r²SCAN gives wurtzite-stannite Cu$_2$CdSiS$_4$ a mean atomic volume of 19 A^3/atom. Experiment gives it a volume of 19.24 Å³/atom (diffraction).